Computed values

* hexagonal AgAsSr (space group #194), temperature: 300, grain: 50: r2SCAN+rVV10 lattice contribution to the thermal conductivity at 300 K, maximized over direction (Boltzmann equation, r2SCAN functional) 2.96 W/mK, isotope-pure κph at T = 300 K, averaged over directions (BTE, r2SCAN) 2.74 W/mK, τ_4ph⁻¹/τ_tot⁻¹ for heat-carrying modes (r2SCAN-BTE, T = 300 K) 13.1 %, Λ50 at 300 K (phonon BTE, r2SCAN) 18.2 nm, r2SCAN phonon thermal conductivity in the a direction at 300 K from Boltzmann transport theory 2.96 W/mK, BTE-calculated b-direction phonon thermal conductivity κph at 300 K in r2SCAN 2.96 W/mK
* rhombohedral BiNiRh3Te3Y4 (space group #160), temperature: 300: r2SCAN+rVV10 lattice contribution to the thermal conductivity at 300 K, maximized over direction (Boltzmann equation, r2SCAN functional) 4.01 W/mK, isotope-pure κph at T = 300 K, averaged over directions (BTE, r2SCAN) 3.95 W/mK, τ_4ph⁻¹/τ_tot⁻¹ for heat-carrying modes (r2SCAN-BTE, T = 300 K) 7.0 %, Λ50 at 300 K (phonon BTE, r2SCAN) 26.6 nm, r2SCAN phonon thermal conductivity in the a direction at 300 K from Boltzmann transport theory 3.87 W/mK, BTE-calculated b-direction phonon thermal conductivity κph at 300 K in r2SCAN 3.87 W/mK
* monoclinic Ag2AuGe2P6Si3 (space group #8): r²SCAN lattice contribution to the thermal conductivity at 300 K, maximized over direction (Boltzmann equation, r2SCAN functional) 0.81 W/mK
* orthorhombic MgO3Zn2 (space group #36): r²SCAN lattice contribution to the thermal conductivity at 300 K, maximized over direction (Boltzmann equation, r2SCAN functional) 29.87 W/mK
* tetragonal ordered Hg0.5Cd0.5Se (space group #115), temperature: 300: r2SCAN+rVV10 lattice contribution to the thermal conductivity at 300 K, maximized over direction (Boltzmann equation, r2SCAN functional) 0.75 W/mK, isotope-pure κph at T = 300 K, averaged over directions (BTE, r2SCAN) 0.68 W/mK, four-phonon contribution to the total scattering rate of heat-carrying phonons at 300 K (dispersion-corrected r2SCAN) 48 %, Λ50 at 300 K (phonon BTE, r2SCAN) 4.7 nm, r2SCAN phonon thermal conductivity in the a direction at 300 K from Boltzmann transport theory 0.75 W/mK, BTE-calculated b-direction phonon thermal conductivity κph at 300 K in r2SCAN 0.75 W/mK
* Tl2SeS (space group P4/mbm), temperature: 300: r2SCAN+rVV10 lattice contribution to the thermal conductivity at 300 K, maximized over direction (Boltzmann equation, r2SCAN functional) 1.01 W/mK, isotope-pure κph at T = 300 K, averaged over directions (BTE, r2SCAN) 0.56 W/mK, τ_4ph⁻¹/τ_tot⁻¹ for heat-carrying modes (r2SCAN-BTE, T = 300 K) 35.4 %, Λ50 at 300 K (phonon BTE, r2SCAN) 3.0 nm, r2SCAN phonon thermal conductivity in the a direction at 300 K from Boltzmann transport theory 0.34 W/mK, BTE-calculated b-direction phonon thermal conductivity κph at 300 K in r2SCAN 0.34 W/mK
* MnHfSi2Se6 (space group R3), temperature: 300: r2SCAN+rVV10 (remark: without scattering by spins) lattice contribution to the thermal conductivity at 300 K, maximized over direction (Boltzmann equation, r2SCAN functional) 3.97 W/mK, isotope-pure κph at T = 300 K, averaged over directions (BTE, r2SCAN) 3.08 W/mK, r2SCAN phonon thermal conductivity in the a direction at 300 K from Boltzmann transport theory 3.97 W/mK, BTE-calculated b-direction phonon thermal conductivity κph at 300 K in r2SCAN 3.97 W/mK, lattice thermal conductivity along the c axis at 300 K (BTE, r2SCAN) 1.21 W/mK
* IrAsS (space group Pca21), temperature: 300: r2SCAN+rVV10 lattice contribution to the thermal conductivity at 300 K, maximized over direction (Boltzmann equation, r2SCAN functional) 40.67 W/mK, isotope-pure κph at T = 300 K, averaged over directions (BTE, r2SCAN) 39.25 W/mK, τ_4ph⁻¹/τ_tot⁻¹ for heat-carrying modes (r2SCAN-BTE, T = 300 K) 2.1 %, Λ50 at 300 K (phonon BTE, r2SCAN) 213.4 nm, r2SCAN phonon thermal conductivity in the a direction at 300 K from Boltzmann transport theory 39.14 W/mK, BTE-calculated b-direction phonon thermal conductivity κph at 300 K in r2SCAN 36.65 W/mK
* monoclinic O2Si (space group #12), temperature: 300: r²SCAN lattice contribution to the thermal conductivity at 300 K, maximized over direction (Boltzmann equation, r2SCAN functional) 6.79 W/mK, isotope-pure κph at T = 300 K, averaged over directions (BTE, r2SCAN) 5.29 W/mK, τ_4ph⁻¹/τ_tot⁻¹ for heat-carrying modes (r2SCAN-BTE, T = 300 K) 14.0 %, Λ50 at 300 K (phonon BTE, r2SCAN) 32.7 nm, r2SCAN phonon thermal conductivity in the a direction at 300 K from Boltzmann transport theory 5.15 W/mK, BTE-calculated b-direction phonon thermal conductivity κph at 300 K in r2SCAN 4.17 W/mK; vs observed: O2Si (P3121): thermal conductivity = 6.21 W/(m K) (single crystal, in the basal plane, 300 K, TPRC recommended value from compiled measurements)
* tetragonal Ag2AsCuS4 (space group #121), temperature: 300: r²SCAN lattice contribution to the thermal conductivity at 300 K, maximized over direction (Boltzmann equation, r2SCAN functional) 0.76 W/mK, isotope-pure κph at T = 300 K, averaged over directions (BTE, r2SCAN) 0.68 W/mK, τ_4ph⁻¹/τ_tot⁻¹ for heat-carrying modes (r2SCAN-BTE, T = 300 K) 28.0 %, Λ50 at 300 K (phonon BTE, r2SCAN) 4.0 nm, r2SCAN phonon thermal conductivity in the a direction at 300 K from Boltzmann transport theory 0.76 W/mK, BTE-calculated b-direction phonon thermal conductivity κph at 300 K in r2SCAN 0.76 W/mK
* rhombohedral LaPtRh3SbTe3Y3 (space group #160), temperature: 300: r2SCAN+rVV10 lattice contribution to the thermal conductivity at 300 K, maximized over direction (Boltzmann equation, r2SCAN functional) 1.89 W/mK, isotope-pure κph at T = 300 K, averaged over directions (BTE, r2SCAN) 1.84 W/mK, τ_4ph⁻¹/τ_tot⁻¹ for heat-carrying modes (r2SCAN-BTE, T = 300 K) 9.2 %, Λ50 at 300 K (phonon BTE, r2SCAN) 22.0 nm, r2SCAN phonon thermal conductivity in the a direction at 300 K from Boltzmann transport theory 1.80 W/mK, BTE-calculated b-direction phonon thermal conductivity κph at 300 K in r2SCAN 1.80 W/mK
* full-Heusler Fe2GeTi (space group #225), temperature: 300: r2SCAN+rVV10 lattice contribution to the thermal conductivity at 300 K, maximized over direction (Boltzmann equation, r2SCAN functional) 46.36 W/mK, isotope-pure κph at T = 300 K, averaged over directions (BTE, r2SCAN) 59.41 W/mK, τ_4ph⁻¹/τ_tot⁻¹ for heat-carrying modes (r2SCAN-BTE, T = 300 K) 8.8 %, Λ50 at 300 K (phonon BTE, r2SCAN) 41.2 nm, r2SCAN phonon thermal conductivity in the a direction at 300 K from Boltzmann transport theory 46.36 W/mK, BTE-calculated b-direction phonon thermal conductivity κph at 300 K in r2SCAN 46.36 W/mK
* tetragonal AgCd2O12Sr2V3 (space group #142), temperature: 300: r²SCAN lattice contribution to the thermal conductivity at 300 K, maximized over direction (Boltzmann equation, r2SCAN functional) 1.23 W/mK, isotope-pure κph at T = 300 K, averaged over directions (BTE, r2SCAN) 1.14 W/mK, τ_4ph⁻¹/τ_tot⁻¹ for heat-carrying modes (r2SCAN-BTE, T = 300 K) 20.0 %, Λ50 at 300 K (phonon BTE, r2SCAN) 3.1 nm, r2SCAN phonon thermal conductivity in the a direction at 300 K from Boltzmann transport theory 1.09 W/mK, BTE-calculated b-direction phonon thermal conductivity κph at 300 K in r2SCAN 1.09 W/mK
* rhombohedral B2BeO4 (space group #148), temperature: 300, grain: 1000: r²SCAN lattice contribution to the thermal conductivity at 300 K, maximized over direction (Boltzmann equation, r2SCAN functional) 129.29 W/mK, isotope-pure κph at T = 300 K, averaged over directions (BTE, r2SCAN) 98.86 W/mK, τ_4ph⁻¹/τ_tot⁻¹ for heat-carrying modes (r2SCAN-BTE, T = 300 K) 1.9 %, Λ50 at 300 K (phonon BTE, r2SCAN) 309.8 nm, r2SCAN phonon thermal conductivity in the a direction at 300 K from Boltzmann transport theory 80.95 W/mK, BTE-calculated b-direction phonon thermal conductivity κph at 300 K in r2SCAN 80.95 W/mK
* zinc-blende CdSe (space group F-43m), temperature: 300: r2SCAN+rVV10 lattice contribution to the thermal conductivity at 300 K, maximized over direction (Boltzmann equation, r2SCAN functional) 7.12 W/mK, isotope-pure κph at T = 300 K, averaged over directions (BTE, r2SCAN) 7.37 W/mK, four-phonon contribution to the total scattering rate of heat-carrying phonons at 300 K (dispersion-corrected r2SCAN) 41 %, Λ50 at 300 K (phonon BTE, r2SCAN) 151.1 nm, r2SCAN phonon thermal conductivity in the a direction at 300 K from Boltzmann transport theory 7.12 W/mK, BTE-calculated b-direction phonon thermal conductivity κph at 300 K in r2SCAN 7.12 W/mK; vs observed: CdSe (hexagonal, point group 6mm, P63mc): thermal conductivity = 6.2 W/(m K) (single crystal, in the basal plane, 293 K)
* pyrite-type NiSe2 (space group #205), temperature: 300: r²SCAN (remark: without scattering by spins) lattice contribution to the thermal conductivity at 300 K, maximized over direction (Boltzmann equation, r2SCAN functional) 9.23 W/mK, isotope-pure κph at T = 300 K, averaged over directions (BTE, r2SCAN) 10.04 W/mK, r2SCAN phonon thermal conductivity in the a direction at 300 K from Boltzmann transport theory 9.23 W/mK, BTE-calculated b-direction phonon thermal conductivity κph at 300 K in r2SCAN 9.23 W/mK, lattice thermal conductivity along the c axis at 300 K (BTE, r2SCAN) 9.23 W/mK
* orthorhombic CaO6Pt3 (space group #65), temperature: 300: r²SCAN lattice contribution to the thermal conductivity at 300 K, maximized over direction (Boltzmann equation, r2SCAN functional) 50.28 W/mK, isotope-pure κph at T = 300 K, averaged over directions (BTE, r2SCAN) 43.22 W/mK, τ_4ph⁻¹/τ_tot⁻¹ for heat-carrying modes (r2SCAN-BTE, T = 300 K) 5.0 %, Λ50 at 300 K (phonon BTE, r2SCAN) 165.7 nm, r2SCAN phonon thermal conductivity in the a direction at 300 K from Boltzmann transport theory 42.21 W/mK, BTE-calculated b-direction phonon thermal conductivity κph at 300 K in r2SCAN 35.40 W/mK
* rhombohedral Fe6LaNaPd2Sb24 (space group #148), temperature: 300: r²SCAN lattice contribution to the thermal conductivity at 300 K, maximized over direction (Boltzmann equation, r2SCAN functional) 3.58 W/mK, isotope-pure κph at T = 300 K, averaged over directions (BTE, r2SCAN) 3.34 W/mK, τ_4ph⁻¹/τ_tot⁻¹ for heat-carrying modes (r2SCAN-BTE, T = 300 K) 9.0 %, Λ50 at 300 K (phonon BTE, r2SCAN) 87.8 nm, r2SCAN phonon thermal conductivity in the a direction at 300 K from Boltzmann transport theory 3.20 W/mK, BTE-calculated b-direction phonon thermal conductivity κph at 300 K in r2SCAN 3.20 W/mK
* GaVO4 (space group P-1), temperature: 300: r²SCAN lattice contribution to the thermal conductivity at 300 K, maximized over direction (Boltzmann equation, r2SCAN functional) 4.76 W/mK, isotope-pure κph at T = 300 K, averaged over directions (BTE, r2SCAN) 4.29 W/mK, τ_4ph⁻¹/τ_tot⁻¹ for heat-carrying modes (r2SCAN-BTE, T = 300 K) 9.7 %, Λ50 at 300 K (phonon BTE, r2SCAN) 48.2 nm, r2SCAN phonon thermal conductivity in the a direction at 300 K from Boltzmann transport theory 4.56 W/mK, BTE-calculated b-direction phonon thermal conductivity κph at 300 K in r2SCAN 4.17 W/mK
* monoclinic Ba2MgO3 (space group #15): r²SCAN lattice contribution to the thermal conductivity at 300 K, maximized over direction (Boltzmann equation, r2SCAN functional) 2.21 W/mK
* monoclinic NaO8Rb2TlZn6 (space group #4), temperature: 300: r²SCAN lattice contribution to the thermal conductivity at 300 K, maximized over direction (Boltzmann equation, r2SCAN functional) 1.52 W/mK, isotope-pure κph at T = 300 K, averaged over directions (BTE, r2SCAN) 1.22 W/mK, τ_4ph⁻¹/τ_tot⁻¹ for heat-carrying modes (r2SCAN-BTE, T = 300 K) 9.4 %, Λ50 at 300 K (phonon BTE, r2SCAN) 14.1 nm, r2SCAN phonon thermal conductivity in the a direction at 300 K from Boltzmann transport theory 0.96 W/mK, BTE-calculated b-direction phonon thermal conductivity κph at 300 K in r2SCAN 1.20 W/mK
* monoclinic Cs4Ga4Hg3Te12Zn (space group #15), temperature: 300: r²SCAN lattice contribution to the thermal conductivity at 300 K, maximized over direction (Boltzmann equation, r2SCAN functional) 0.39 W/mK, isotope-pure κph at T = 300 K, averaged over directions (BTE, r2SCAN) 0.32 W/mK, τ_4ph⁻¹/τ_tot⁻¹ for heat-carrying modes (r2SCAN-BTE, T = 300 K) 19.8 %, Λ50 at 300 K (phonon BTE, r2SCAN) 16.7 nm, r2SCAN phonon thermal conductivity in the a direction at 300 K from Boltzmann transport theory 0.39 W/mK, BTE-calculated b-direction phonon thermal conductivity κph at 300 K in r2SCAN 0.39 W/mK
* CuAu-ordered Ga0.5Al0.5N, temperature: 300, grain: 20: r²SCAN lattice contribution to the thermal conductivity at 300 K, maximized over direction (Boltzmann equation, r2SCAN functional) 158.43 W/mK, isotope-pure κph at T = 300 K, averaged over directions (BTE, r2SCAN) 154.72 W/mK, τ_4ph⁻¹/τ_tot⁻¹ for heat-carrying modes (r2SCAN-BTE, T = 300 K) 2.1 %, Λ50 at 300 K (phonon BTE, r2SCAN) 326.4 nm, r2SCAN phonon thermal conductivity in the a direction at 300 K from Boltzmann transport theory 158.43 W/mK, BTE-calculated b-direction phonon thermal conductivity κph at 300 K in r2SCAN 158.43 W/mK
* rhombohedral BeN4P2 (space group #148), temperature: 300, grain: 20: r²SCAN lattice contribution to the thermal conductivity at 300 K, maximized over direction (Boltzmann equation, r2SCAN functional) 122.61 W/mK, isotope-pure κph at T = 300 K, averaged over directions (BTE, r2SCAN) 93.12 W/mK, τ_4ph⁻¹/τ_tot⁻¹ for heat-carrying modes (r2SCAN-BTE, T = 300 K) 1.4 %, Λ50 at 300 K (phonon BTE, r2SCAN) 436.8 nm, r2SCAN phonon thermal conductivity in the a direction at 300 K from Boltzmann transport theory 78.21 W/mK, BTE-calculated b-direction phonon thermal conductivity κph at 300 K in r2SCAN 78.21 W/mK
* tetragonal CMgPaSb (space group #129), temperature: 300: r²SCAN lattice contribution to the thermal conductivity at 300 K, maximized over direction (Boltzmann equation, r2SCAN functional) 8.83 W/mK, isotope-pure κph at T = 300 K, averaged over directions (BTE, r2SCAN) 6.75 W/mK, τ_4ph⁻¹/τ_tot⁻¹ for heat-carrying modes (r2SCAN-BTE, T = 300 K) 6.8 %, Λ50 at 300 K (phonon BTE, r2SCAN) 20.3 nm, r2SCAN phonon thermal conductivity in the a direction at 300 K from Boltzmann transport theory 8.83 W/mK, BTE-calculated b-direction phonon thermal conductivity κph at 300 K in r2SCAN 8.83 W/mK
* tetragonal CuIn5Te8 (space group #119), temperature: 300: r2SCAN+rVV10 lattice contribution to the thermal conductivity at 300 K, maximized over direction (Boltzmann equation, r2SCAN functional) 3.01 W/mK, isotope-pure κph at T = 300 K, averaged over directions (BTE, r2SCAN) 3.03 W/mK, τ_4ph⁻¹/τ_tot⁻¹ for heat-carrying modes (r2SCAN-BTE, T = 300 K) 13.3 %, Λ50 at 300 K (phonon BTE, r2SCAN) 51.0 nm, r2SCAN phonon thermal conductivity in the a direction at 300 K from Boltzmann transport theory 2.99 W/mK, BTE-calculated b-direction phonon thermal conductivity κph at 300 K in r2SCAN 2.99 W/mK
* tetragonal AlO4Ta (space group #109), temperature: 300: r²SCAN lattice contribution to the thermal conductivity at 300 K, maximized over direction (Boltzmann equation, r2SCAN functional) 11.04 W/mK, isotope-pure κph at T = 300 K, averaged over directions (BTE, r2SCAN) 10.92 W/mK, τ_4ph⁻¹/τ_tot⁻¹ for heat-carrying modes (r2SCAN-BTE, T = 300 K) 4.1 %, Λ50 at 300 K (phonon BTE, r2SCAN) 40.2 nm, r2SCAN phonon thermal conductivity in the a direction at 300 K from Boltzmann transport theory 11.04 W/mK, BTE-calculated b-direction phonon thermal conductivity κph at 300 K in r2SCAN 11.04 W/mK; vs observed: AlO4Ta (C2/m): thermal conductivity = 3.9 W/(m K) (polycrystal, 94.5% dense, 298 K, laser flash with DSC heat capacity)
* tetragonal BiLaOSe2 (space group #129): r2SCAN+rVV10 lattice contribution to the thermal conductivity at 300 K, maximized over direction (Boltzmann equation, r2SCAN functional) 3.83 W/mK, lattice thermal conductivity relative to bulk for a grain size of 50 nm at 300 K (dispersion-corrected r2SCAN) 81 %
* cubic Au3TaTe4 (space group #215), temperature: 300: r2SCAN+rVV10 lattice contribution to the thermal conductivity at 300 K, maximized over direction (Boltzmann equation, r2SCAN functional) 1.84 W/mK, isotope-pure κph at T = 300 K, averaged over directions (BTE, r2SCAN) 1.85 W/mK, τ_4ph⁻¹/τ_tot⁻¹ for heat-carrying modes (r2SCAN-BTE, T = 300 K) 20.0 %, Λ50 at 300 K (phonon BTE, r2SCAN) 93.1 nm, r2SCAN phonon thermal conductivity in the a direction at 300 K from Boltzmann transport theory 1.84 W/mK, BTE-calculated b-direction phonon thermal conductivity κph at 300 K in r2SCAN 1.84 W/mK
* tetragonal LaO4V (space group #141), temperature: 300: r²SCAN lattice contribution to the thermal conductivity at 300 K, maximized over direction (Boltzmann equation, r2SCAN functional) 10.08 W/mK, isotope-pure κph at T = 300 K, averaged over directions (BTE, r2SCAN) 8.10 W/mK, τ_4ph⁻¹/τ_tot⁻¹ for heat-carrying modes (r2SCAN-BTE, T = 300 K) 7.6 %, Λ50 at 300 K (phonon BTE, r2SCAN) 37.5 nm, r2SCAN phonon thermal conductivity in the a direction at 300 K from Boltzmann transport theory 7.10 W/mK, BTE-calculated b-direction phonon thermal conductivity κph at 300 K in r2SCAN 7.10 W/mK
* rhombohedral O12Sc6W (space group #148), temperature: 300: r²SCAN lattice contribution to the thermal conductivity at 300 K, maximized over direction (Boltzmann equation, r2SCAN functional) 7.37 W/mK, isotope-pure κph at T = 300 K, averaged over directions (BTE, r2SCAN) 6.09 W/mK, τ_4ph⁻¹/τ_tot⁻¹ for heat-carrying modes (r2SCAN-BTE, T = 300 K) 8.0 %, Λ50 at 300 K (phonon BTE, r2SCAN) 57.1 nm, r2SCAN phonon thermal conductivity in the a direction at 300 K from Boltzmann transport theory 5.45 W/mK, BTE-calculated b-direction phonon thermal conductivity κph at 300 K in r2SCAN 5.45 W/mK
* tetragonal Ag2CuTaTe4 (space group #111), temperature: 300: r²SCAN lattice contribution to the thermal conductivity at 300 K, maximized over direction (Boltzmann equation, r2SCAN functional) 3.19 W/mK, isotope-pure κph at T = 300 K, averaged over directions (BTE, r2SCAN) 2.67 W/mK, τ_4ph⁻¹/τ_tot⁻¹ for heat-carrying modes (r2SCAN-BTE, T = 300 K) 15.9 %, Λ50 at 300 K (phonon BTE, r2SCAN) 116.9 nm, r2SCAN phonon thermal conductivity in the a direction at 300 K from Boltzmann transport theory 2.38 W/mK, BTE-calculated b-direction phonon thermal conductivity κph at 300 K in r2SCAN 2.38 W/mK